Simulation summary

3R-MoSe2 by GFN1-xTB (tight binding) (remark: doubtful: it relaxed to a cell whose proportions differ from the given one's by over 8%; without LO-TO splitting) → top zone-centre optical mode 290 cm⁻¹ [measured: MoSe2 (bilayer, P63/mmc): highest zone-centre phonon 354 cm⁻¹ (few layers, 2 layers, 4 K, near-resonant Raman)]
orthorhombic TiSiO4 (space group No. 65), (001)-plane biaxial strain: +1%, cell clamped out of plane by rigid-ion Morse (force field) (remark: without LO-TO splitting) → top zone-centre optical mode 928 cm⁻¹
4H-ZnS (space group No. 186), (0001) biaxial strain, ε = -0.75% by Stillinger-Weber (force field) (remark: without LO-TO splitting) → top zone-centre optical mode 478 cm⁻¹ [measured: unstrained ZnS (F-43m): highest zone-centre phonon 277 cm⁻¹ (Raman scattering at room temperature)]
trigonal SnMoS3Se (space group No. 156) by rVV10 (remark: without LO-TO splitting) → top zone-centre optical mode 333 cm⁻¹
antiperovskite Ti3InC (space group No. 221) by MACE-MPA-0 (machine-learned potential) (remark: without LO-TO splitting) → top zone-centre optical mode 391 cm⁻¹
monoclinic Ge2STe (space group No. 6) by CHGNet 0.3.0 (machine-learned potential) (remark: without LO-TO splitting) → top zone-centre optical mode 201 cm⁻¹
Ga4TeSe2S (space group P3m1) by PBE+D3(BJ) (remark: without LO-TO splitting) → top zone-centre optical mode 309 cm⁻¹
rhombohedral YNbC2 (space group No. 166) by PET-MAD-S 1.6 (machine-learned potential) (remark: without LO-TO splitting) → top zone-centre optical mode 630 cm⁻¹
orthorhombic B2Al3AsSb4 (space group No. 44) by MACE-MPA-0 (machine-learned potential) (remark: without LO-TO splitting) → top zone-centre optical mode 411 cm⁻¹
calcite LuBO3 (space group R-3c) by GGA-PBE (remark: without LO-TO splitting) → top zone-centre optical mode 1205 cm⁻¹
ZrSnSe4, 2D form by GGA-PBE (remark: without LO-TO splitting) → top zone-centre optical mode 229 cm⁻¹
orthorhombic BiPb2TaO6 (space group No. 25) by SevenNet-l3i5 (machine-learned potential) (remark: without LO-TO splitting) → top zone-centre optical mode 801 cm⁻¹
GdAgPb (space group P63/mmc) by SevenNet-l3i5 (machine-learned potential) (remark: without LO-TO splitting) → top zone-centre optical mode 141 cm⁻¹
ZrS2, 2D form, both in-plane lattice constants changed by +2% by r²SCAN (remark: without LO-TO splitting) → top zone-centre optical mode 332 cm⁻¹
tetragonal Pb2TiMnO6 (space group No. 123) by MACE-MPA-0 (machine-learned potential) (remark: without LO-TO splitting) → top zone-centre optical mode 605 cm⁻¹
MoS2, 2D form by MACE-MPA-0 (machine-learned potential) (remark: without LO-TO splitting) → top zone-centre optical mode 449 cm⁻¹
orthorhombic MgCuP (space group No. 62), (100) biaxial strain, ε = +2% by LDA (remark: without LO-TO splitting) → top zone-centre optical mode 350 cm⁻¹
trigonal InAlPAs (space group No. 156), uniaxial strain ∥ [11-20]: +4.5%, transverse dimensions constant by GFN1-xTB (tight binding) (remark: without LO-TO splitting) → top zone-centre optical mode 351 cm⁻¹
trigonal PtS2 (space group No. 164), (0001) biaxial strain, ε = +1.6% by PET-MAD-S 1.6+D3(BJ) (machine-learned potential) (remark: doubtful: it relaxed to a cell whose proportions differ from the given one's by over 8%; without LO-TO splitting) → top zone-centre optical mode 342 cm⁻¹ [measured: PtS2 (P-3m1): highest zone-centre phonon 343 cm⁻¹ (film, Raman)]
rhombohedral Sc2InGaO6 (space group No. 146) by MACE-MPA-0 (machine-learned potential) (remark: without LO-TO splitting) → top zone-centre optical mode 612 cm⁻¹
orthorhombic Nb3MoO8 (space group No. 21) by SevenNet-0 (machine-learned potential) (remark: doubtful: it relaxed to a cell whose proportions differ from the given one's by over 8%; without LO-TO splitting) → top zone-centre optical mode 571 cm⁻¹
BiSbSeTe2, 2D form, both in-plane lattice constants changed by -1% by GGA-PBE (remark: without LO-TO splitting) → top zone-centre optical mode 168 cm⁻¹
monoclinic Pt2GeSi (space group No. 11) by PET-OMat-S (machine-learned potential) (remark: without LO-TO splitting) → top zone-centre optical mode 375 cm⁻¹
trigonal TiS2 (space group No. 164), (0001) biaxial strain, ε = +1% by GFN1-xTB (tight binding) (remark: doubtful: it relaxed to a cell whose proportions differ from the given one's by over 8%; without LO-TO splitting) → top zone-centre optical mode 308 cm⁻¹